First-principles data

hexagonal lanthanum sesquioxide (P-3m1, trigonal), under biaxial strain of -3% in the (0001) plane, other dimensions fixed
functional: HSE06@PBE
calculated lowest direct bandgap: 5.754 eV
expt.: La2O3 (C-form, Ia-3): optical gap = 5.6 eV (film, onset of strong absorption, UV absorption edge)

barium lead zirconium oxide BaPbZr2O6 (Pmm2, orthorhombic)
functional: PW91
E_f: -3.10 eV/atom

SOD-magnesium monoxide
functional: PBE+D4
E_f: -2.56 eV/atom
expt.: MgO (Fm-3m): formation enthalpy = -601.6 kJ/mol

magnesium cadmium sulfide MgCd5S6 (P31m, trigonal), under uniaxial strain of +1% in the [0001] direction
functional: GLLB-SC
calculated lowest direct bandgap: 2.881 eV

LuScSi2O7 (C2, monoclinic)
functional: mBJ
electron effective mass: 5.39 m0

CaAgAs (P63/mmc)
functional: PBEsol
average volume per atom: 21.7 Å³/atom
expt.: CaAgAs (P-62m): volume = 21.32 Å³/atom (diffraction)

cobalt aluminum silicide Co2AlSi2 (P-3m1, trigonal)
functional: r²SCAN+rVV10
N(E) within ~0.2 eV of EF: 0.293 states/eV per atom

ordered Zn0.4Hg0.6Se0.2Te0.8 (Imm2, orthorhombic)
functional: PET-MAD-S 1.6 (machine-learned potential)
remark: without LO-TO splitting
ω_max(Γ): 183 cm^-1

lutetium terbium telluride LuTbTe2 (R-3m, rhombohedral)
functional: PBEsol
a-axis lattice constant: 4.253 Å
lattice constant c: 21.14 Å
density: 8.860 g/cc
mean NN distance: 3.002 Å

In4N3As (Amm2, orthorhombic), -1% (010) biaxial strain
functional: PBE
N(E) within ~0.2 eV of EF: 0.124 states/eV per atom
strain energy per atom: 1.852 meV per atom
mean in-plane stress σ∥ (positive = tensile): -1.496 GPa

Co-Ag-Al compound CoAg2Al2 (R-3m, rhombohedral), spin polarisation off
functional: PBE
average volume per atom: 15.2 Å³/atom

CrTi6C4Si (P-6m2, hexagonal)
functional: PBE
average volume per atom: 12.2 Å³/atom

rock-salt silver monochloride
functional: PBEsol
a-axis lattice constant: 5.444 Å
density: 5.899 g/cc
mean NN distance: 2.722 Å
expt.: a = 5.545 Å (rock salt, 293 K), density = 5.56 g/cm³ (cerargyrite, given as specific gravity)

Ta-Ni-Al compound TaNiAl2 (I-4m2, tetragonal)
functional: PBEsol
E_f: -0.21 eV/atom

Ba2CoSi2O7 (P-421m, tetragonal), +3% [110]/[001] shear strain
functional: PBEsol
mean NN distance: 1.831 Å
minimum first-shell distance around Si: 1.612 Å
longest center-to-vertex distance in the Si coordination polyhedron: 1.680 Å

ruthenium cobalt nickel silicide RuCoNiSi6 (I4mm, tetragonal), at a pressure of 3 GPa
functional: PBEsol
average volume per atom: 13.2 Å³/atom

iron gallium carbide Fe6Ga2C (P4/mmm, tetragonal), -3.6% (100) biaxial strain
functional: LDA
magnetic moment per atom: 1.07 μB/atom

LiAgH2 (R-3m)
functional: PBEsol
orientationally averaged effective hole mass (harmonic average): 0.121 m0
Voigt–Reuss–Hill shear modulus: 19.63 GPa
Hill-averaged Young's modulus: 50.63 GPa
elastic constant C11: 71.93 GPa
elastic constant C12: 24.40 GPa

magnesium tin antimonide MgSnSb2 (R3m, rhombohedral)
functional: LDA
E_f: -0.06 eV/atom

BaSrHf2O6 (P4/mmm)
functional: PBEsol
remark: doubtful
orientationally averaged effective hole mass (harmonic average): 1.191 m0

GaAlNP (R3m, rhombohedral), at a pressure of 2.5 GPa
functional: PBEsol+D3(BJ)
remark: without LO-TO splitting
ω_max(Γ): 555 cm^-1

tantalum niobium titanium nitride TaNbTiN3 (P-62c, hexagonal)
functional: LDA
remark: doubtful: it includes the strain energy of another functional's geometry
ΔE vs. P-6 order: -11.35 meV per atom

ZnHgSeTe (Pmm2), +0.5% biaxial strain in the (100) plane
functional: PBE
remark: without LO-TO splitting
ω_max(Γ): 169 cm^-1

ZnGeS2 (R-3m, rhombohedral)
functional: PBEsol
average volume per atom: 17.5 Å³/atom